Calculations on a neutral Pt monovacancy (V(Pt)) in PtNiAl2 intermetallic (space group I-4m2, no. 119) (relative to the pure elements, supercell of 36 atoms) with PET-OMat-S (machine-learned potential) yield a formation energy of 2.4 eV. Calculations on the (110) surface plane of Ag3CuAl3 intermetallic (space group I4mm, no. 107) (10.5 Å thick) with HISS yield a near-Fermi-level density of states (DOS, window half-width ≈ 0.2 eV) of 0.193 states/eV per atom. With DFT-PBEsol, we obtain for Zn3CdHg2O6 (zinc cadmium mercury oxide) (space group Cm, no. 8) a highest zone-center phonon frequency of the computed cell of 655.8 cm⁻¹ and a ΔE_mix vs. R-3m Cd2HgO3 and R-3m Zn2HgO3 of 18.87 meV per atom. Calculations on Cd5Hg3Te8 (space group Fmm2) with DFT-r2SCAN yield a cell length a of 9.328 Å, a unit-cell parameter b of 18.59 Å and a cell length c of 13.06 Å. With DFT-PBEsol, we obtain for NbWMo2 (space group Immm) an average volume per atom of 16 Å³/atom. Calculations on a sheet of Sn2TeSe6 with DFT (LDA) yield an electron affinity (EA) of 5.3 eV. With evGW0@PBEsol, we obtain for a sheet of ZrSn2S6 (space group P-31m) (1 layer) a calculated Eg (direct) of 2.905 eV. Calculations on a neutral H interstitial defect (H(i)) in Mn2BiTe (manganese bismuth telluride) (space group P-6m2, no. 187) (simulation box of 32 atoms) with DFT-HSE06 yield a total magnetic moment per cell of 64.18 Bohr magnetons and a largest on-site spin moment of 4.233 Bohr magnetons. Calculations on RuCo4Al2Si3 (space group Amm2) with DFT-PBEsol yield a ρ_calc of 7.087 g/cm3, an avg. NN distance rNN of 2.401 Å, a cell length a of 2.830 Å, a unit-cell parameter b of 3.966 Å, a cell length c of 19.83 Å and an average bond length from Al to its 8 closest atoms of 2.450 Å. Calculations on CeIrGe3 (cerium iridium germanide) (space group I4mm, no. 107) with DFT-PBEsol yield a cell length a of 4.371 Å, a cell length c of 9.962 Å, a ρ_calc of 9.601 g/cm3, an avg. NN distance rNN of 2.556 Å and a shortest nearest-neighbor distance of 2.376 Å. Experiment gives it a = 4.409, c = 10.032 Å. Calculations on the (11-20) surface plane of Ni3Cu intermetallic (space group R-3m, no. 166) (4.9 Å thick) with DFT-PBEsol yield a net magnetic moment μ of 0.5 Bohr magnetons per atom. With rev-vdW-DF2, we obtain for the (10-10) surface plane of La2Rh3Ge (lanthanum rhodium germanide) (space group P6_3/mmc, no. 194) (4.9 Å thick) (remark: doubtful: it includes the strain energy of another functional's geometry) a surface energy γ of 1.4 J/m².